Task: estimate the r²SCAN result for VSi (Pnma, #62).
Answer: lowest Γ-point phonon frequency excluding acoustic modes (imaginary reported as negative) 194.2 cm^-1

Q: What does PET-MAD-S 1.6 (machine-learned potential) give for K2TeBr4 (I4/mmm, #139)?
A: The lowest Γ-point phonon frequency excluding acoustic modes (imaginary reported as negative) is 38.81 cm^-1.

Task: estimate the rev-vdW-DF2 result for 2H-MoTe2.
Answer: lowest Γ-point phonon frequency excluding acoustic modes (imaginary reported as negative) 24.75 cm^-1, lattice thermal conductivity at 300 K, averaged over x, y and z 15.88 W/m-K, κL (⊥ c, 300 K) 22.54 W/m-K and mean κ_lat of the monoisotopic crystal at T = 300 K 16.86 W/m-K
In experiments on it, the thermal conductivity is 19 W/(m K) (single crystal, in the basal plane, 300 K, beam-offset TDTR).

Task: estimate the PET-MAD-S 1.6 (machine-learned potential) result for Hf2ZrGa3Al6 (Fmmm, #69) (+0.8% biaxial strain in the (001) plane).
Answer: lowest Γ-point phonon frequency excluding acoustic modes (imaginary reported as negative) 67.70 cm^-1

Q: What does r²SCAN give for Al5N2As3 (R3m)?
A: The lowest Γ-point phonon frequency excluding acoustic modes (imaginary reported as negative) is 58.11 cm^-1.

Q: What does r²SCAN give for fergusonite LaNbO4 (C2/c) (+1.6% uniaxial strain along [001])?
A: The lowest Γ-point phonon frequency excluding acoustic modes (imaginary reported as negative) is 90.48 cm^-1, the average electronic part of the relative permittivity is 4.354 and the orientationally averaged refractive index in the long-wavelength limit is 2.087.
As measured, unstrained LaNbO4 (fergusonite, C2/c) has a refractive index of 2.094 (single crystal, middle principal value).

Task: estimate the r²SCAN result for Au2Cu2SnSb (I4mm, #107).
Answer: lowest Γ-point phonon frequency excluding acoustic modes (imaginary reported as negative) 10.70 cm^-1

Q: What does HISS+SOC give for La3CoSn (Pm-3m, #221)?
A: The lowest Γ-point phonon frequency excluding acoustic modes (imaginary reported as negative) is 70.26 cm^-1.

Q: What does MACE-MPA-0 (machine-learned potential) give for ordered Zr2Ge0.5Si0.5 (I422, #97) (-4.5% biaxial strain in the (100) plane)?
A: The lowest Γ-point phonon frequency excluding acoustic modes (imaginary reported as negative) is 115.2 cm^-1.

Task: estimate the SevenNet-l3i5 (machine-learned potential) result for MgSi2O5 (Cmcm, #63).
Answer: lowest Γ-point phonon frequency excluding acoustic modes (imaginary reported as negative) 146.1 cm^-1

Task: estimate the GGA-PBEsol result for La3Y3InGa2Ge3 (C2, #5) (-3% biaxial strain in the (001) plane).
Answer: lowest Γ-point phonon frequency excluding acoustic modes (imaginary reported as negative) 62.83 cm^-1

Task: estimate the GGA-PBEsol result for ScGaAl2N4 (Cmmm) (at 16 GPa).
Answer: lowest Γ-point phonon frequency excluding acoustic modes (imaginary reported as negative) 204.3 cm^-1, lattice thermal conductivity at 300 K, averaged over x, y and z 28.52 W/m-K and mean κ_lat of the monoisotopic crystal at T = 300 K 28.77 W/m-K

Q: What does r²SCAN give for Mo2Si3C5 (R3m, #160) (-1.5% uniaxial strain along [0001])?
A: The lowest Γ-point phonon frequency excluding acoustic modes (imaginary reported as negative) is 78.35 cm^-1.

Q: What does PET-OMat-S (machine-learned potential) give for MgZrRuCu (P4mm, #99)?
A: The lowest Γ-point phonon frequency excluding acoustic modes (imaginary reported as negative) is 129.3 cm^-1.

Task: estimate the r²SCAN result for ZnIn2SnSb4 (I-42m, #121).
Answer: lowest Γ-point phonon frequency excluding acoustic modes (imaginary reported as negative) 44.73 cm^-1, lattice thermal conductivity at 300 K, averaged over x, y and z 11.64 W/m-K, κL (⊥ c, 300 K) 11.58 W/m-K, lattice thermal conductivity parallel to c (300 K) 11.75 W/m-K and mean κ_lat of the monoisotopic crystal at T = 300 K 11.79 W/m-K

Q: What does r²SCAN give for InGa2Al2As5 (I-4m2, #119) (-3% uniaxial strain along [110])?
A: The lowest Γ-point phonon frequency excluding acoustic modes (imaginary reported as negative) is 51.95 cm^-1.

Task: estimate the HSE result for La3FeBi (R3m, #160) (-2% biaxial strain in the (0001) plane).
Answer: lowest Γ-point phonon frequency excluding acoustic modes (imaginary reported as negative) -45.20 cm^-1

Task: estimate the GGA-PBEsol result for Pb7SnTe8 (Fm-3m, #225).
Answer: lowest Γ-point phonon frequency excluding acoustic modes (imaginary reported as negative) 24.13 cm^-1, lattice thermal conductivity at 300 K, averaged over x, y and z 1.969 W/m-K and mean κ_lat of the monoisotopic crystal at T = 300 K 1.976 W/m-K

Q: What does r2SCAN+D3(BJ) give for HfSn2S6 (R-3, #148) (at 1.5 GPa)?
A: The lowest Γ-point phonon frequency excluding acoustic modes (imaginary reported as negative) is 35.36 cm^-1.

Q: What does GGA-PBEsol give for Ga4SnBi2Se (I-42m, #121) (on the lattice of Ga4SnSb2Se)?
A: The lowest Γ-point phonon frequency excluding acoustic modes (imaginary reported as negative) is 28.32 cm^-1.

Q: What does PET-OMat-S (machine-learned potential) give for Cs3RbN6Br2 (P4)?
A: The lowest Γ-point phonon frequency excluding acoustic modes (imaginary reported as negative) is 36.12 cm^-1.

Task: estimate the GGA-PBEsol result for Pb8S3SeTe4 (R-3m, #166).
Answer: lowest Γ-point phonon frequency excluding acoustic modes (imaginary reported as negative) 28.79 cm^-1, lattice thermal conductivity at 300 K, averaged over x, y and z 1.198 W/m-K, κL (⊥ c, 300 K) 1.095 W/m-K, lattice thermal conductivity parallel to c (300 K) 1.402 W/m-K and mean κ_lat of the monoisotopic crystal at T = 300 K 1.200 W/m-K

Q: What does r²SCAN give for alpha-Ta2C (P-3m1) (+1.2% shear strain between [11-20] and [1-100])?
A: The lowest Γ-point phonon frequency excluding acoustic modes (imaginary reported as negative) is 121.7 cm^-1.

Q: What does PET-OMat-S (machine-learned potential) give for GaBP2 (P-4m2, #115)?
A: The lowest Γ-point phonon frequency excluding acoustic modes (imaginary reported as negative) is 172.8 cm^-1, the lattice thermal conductivity at 300 K, averaged over x, y and z is 70.94 W/m-K, the κL (⊥ c, 300 K) is 78.39 W/m-K, the lattice thermal conductivity parallel to c (300 K) is 56.03 W/m-K and the mean κ_lat of the monoisotopic crystal at T = 300 K is 77.31 W/m-K.

Task: estimate the r²SCAN result for Y3Zn2Al (P4/mmm, #123).
Answer: lowest Γ-point phonon frequency excluding acoustic modes (imaginary reported as negative) 90.10 cm^-1

Task: estimate the LDA result for ZnSnS3 (R-3).
Answer: lowest Γ-point phonon frequency excluding acoustic modes (imaginary reported as negative) 63.90 cm^-1

Task: estimate the Stillinger-Weber (force field) result for ordered Cd0.8Hg0.2Te (I-4, #82).
Answer: lowest Γ-point phonon frequency excluding acoustic modes (imaginary reported as negative) 63.84 cm^-1

Task: estimate the r²SCAN result for Cu3VS3Se (R3m, #160) (+1.5% uniaxial strain along [11-20], other dimensions held).
Answer: lowest Γ-point phonon frequency excluding acoustic modes (imaginary reported as negative) 87.59 cm^-1, average electronic part of the relative permittivity 6.975 and orientationally averaged refractive index in the long-wavelength limit 2.641

Task: estimate the SevenNet-0+D3(BJ) (machine-learned potential) result for InBiCl6 (P312, #149).
Answer: lowest Γ-point phonon frequency excluding acoustic modes (imaginary reported as negative) 23.69 cm^-1

Task: estimate the GGA-PBEsol result for CaMgTl2BrCl5 (P1, #1) (at 3 GPa).
Answer: lowest Γ-point phonon frequency excluding acoustic modes (imaginary reported as negative) 29.73 cm^-1, average electronic part of the relative permittivity 4.061 and orientationally averaged refractive index in the long-wavelength limit 2.015

Q: What does GGA-PBEsol give for half-Heusler NbRuSb (F-43m, #216)?
A: The lowest Γ-point phonon frequency excluding acoustic modes (imaginary reported as negative) is 188.6 cm^-1, the average electronic part of the relative permittivity is 22.59, the lattice thermal conductivity at 300 K, averaged over x, y and z is 22.48 W/m-K, the mean κ_lat of the monoisotopic crystal at T = 300 K is 23.18 W/m-K, the orientationally averaged refractive index in the long-wavelength limit is 4.752 and the birefringence (ne − no) is 0.000.

Q: What does HSE give for hcp Hf (P63/mmc) (-0.5% biaxial strain in the (10-10) plane)?
A: The lowest Γ-point phonon frequency excluding acoustic modes (imaginary reported as negative) is 66.20 cm^-1.